{"formula": "Sb2S3", "sg": "R-3m", "xc": "HSE06@PBE", "calculated maximum bandgap in the neighbourhood of the Fermi energy [eV]": 0.578, "calculated energy gap between occupied and unoccupied states [eV]": 0.578, "lab value": "Sb2S3 (orthorhombic stibnite, Pnma): band gap 1.7 eV (single crystal, optical absorption)"}
{"formula": "BaNa2S2", "sg": "No. 164", "xc": "PBEsol", "volume [A^3/atom]": 26.5}